Compound & Symmetry & Case & Functional & Remark & Result & measured \\
\hline
orthorhombic Ni$_2$CoFe & Pmmm, No. 47 & -3% biaxial strain in the (001) plane, other dimensions held & revPBE & - & density of electronic states g(E) within roughly 0.2 eV on either side of the Fermi level 0.799 states/eV per atom; average band velocity magnitude at E$_F$ 2.959 10⁵ m/s; spin polarisation of the electronic states near the Fermi level -61.03 %; maximum local spin moment 2.577 μB & - \\
Pd3NiGe4 & Pm & at 10 GPa & DFT-PBEsol & - & distance from germanium to the furthest atom in its first coordination sphere 2.763 Å; relative volume change -5.668 % & - \\
trigonal PbLi$_2$SiO$_4$ & P3$_1$21, No. 152 & - & DFT-PBEsol & - & atomic volume 11.6 Å³/atom & - \\
antifluorite Li2Te & Fm-3m & -3% uniaxial strain along [001] & DFT-PBE & - & calculated band gap 2.26 eV & - \\
orthorhombic TiSc$_2$CaO$_6$ & Imm2, No. 44 & - & rigid-ion Morse (force field) & - & atomic volume 12.2 Å³/atom & - \\
CrTiCN & Pm & - & optB86b-vdW & doubtful: it includes the strain energy of another functional's geometry & heat of formation -0.88 eV atom⁻¹ & - \\
NbW2MoSi8 & P2/m & +1% biaxial strain in the (010) plane & DFT-PBE & - & density of electronic states g(E) within roughly 0.4 eV on either side of the Fermi level 0.210 states/eV per atom & - \\
orthorhombic AlGa$_2$As$_3$ & Imm2, No. 44 & - & DFT-r2SCAN & - & calculated band gap 1.52 eV & - \\
tetragonal VLiF$_4$ & I4$_1$/a, No. 88 & spins ferromagnetic & revPBE & - & net magnetization 0.33 Bohr magnetons per atom & - \\
monoclinic WNbGe$_2$Si$_2$ & Cm, No. 8 & +2% biaxial strain in the (001) plane, other dimensions held & PBE+SOC & - & density of electronic states g(E) within roughly 0.2 eV on either side of the Fermi level 0.277 states/eV per atom & - \\
Ni5AuZn6 & Pmmm & +3% biaxial strain in the (100) plane & DFT (LDA) & - & atomic volume 11.7 Å³/atom & - \\
tetragonal Sn$_3$Ca$_2$BaO$_9$ & P4/mmm, No. 123 & - & optB88-vdW & - & atomic volume 14.0 Å³/atom & - \\
beta-quartz silicon(IV) oxide & - & +1.2% biaxial strain in the (0001) plane & DFT-PBE & - & a 5.169 Å; cell length c 5.507 Å; calculated density 2.349 g cm⁻³; average nearest-neighbour interatomic distance 1.626 Å; minimum first-shell distance around O 1.626 Å; distance from oxygen to the furthest atom in its first coordination sphere 1.626 Å & unstrained SiO2 (β-quartz, P6222): a = 5.01, c = 5.446 Å, density = 2.533 g/cm³ \\
Sr2HfSnO6 & P4/mmm & at 8 GPa & DFT-PBE & - & a 4.075 Å; cell length c 8.092 Å; calculated density 7.024 g cm⁻³; average nearest-neighbour interatomic distance 2.190 Å; minimum first-shell distance around Sn 2.003 Å; distance from tin to the furthest atom in its first coordination sphere 2.038 Å & - \\
monoclinic GeSi$_2$O$_6$ & C2, No. 5 & +1% uniaxial strain along [010] & DFT (LDA) & - & atomic volume 12.2 Å³/atom & - \\
tetragonal Sr$_2$MgMoO$_6$ (strontium magnesium molybdenum oxide) & I4/m, No. 87 & - & optB86b-vdW & - & calculated direct band gap 2.311 eV & band gap = 2.7 eV (powder, diffuse reflectance) \\
orthorhombic Mn$_2$Sr$_2$O$_5$ & Pbam, No. 55 & +1.5% biaxial strain in the (010) plane, other dimensions held & PBE+U & not the ground state & maximum local spin moment 3.833 μB & unstrained Mn2Sr2O5 (Pbam): ordered moment = 3.44 μB (for Mn, 20 K, neutron powder diffraction) \\
Cd2SeTe & R-3m & - & DFT-r2SCAN & - & heat of formation -0.51 eV atom⁻¹ & - \\
trigonal Ga$_3$B$_5$N$_6$P$_2$ & P3m1, No. 156 & on the lattice of Al3B5N6P2 & rVV10 & - & calculated band gap 0.00 eV & - \\
cubic Al$_{13}$Co$_4$Si$_4$ & F$\bar{4}$3m, No. 216 & - & DFT-PBE & - & net magnetization 0.00 Bohr magnetons per atom & - \\
SnSb7 & R-3 & - & DFT-r2SCAN & - & heat of formation 0.14 eV atom⁻¹ & - \\
trigonal SnGeSi & P3m1, No. 156 & -3% uniaxial strain along [11-20] & DFT-r2SCAN & - & ⟨ε$_⊥$⟩ 0.638 % & - \\
orthorhombic NbTiSi$_2$ & Cmmm, No. 65 & -2.4% biaxial strain in the (001) plane & LAK & - & atomic volume 15.2 Å³/atom & - \\
rhombohedral AsI$_3$ (arsenous iodide) & R$\bar{3}$, No. 148 & +0.8% uniaxial strain along [1-100] & r²SCAN+D3(BJ) & - & atomic volume 38.8 Å³/atom & unstrained AsI3 (R-3): volume = 40.19 Å³/atom (diffraction) \\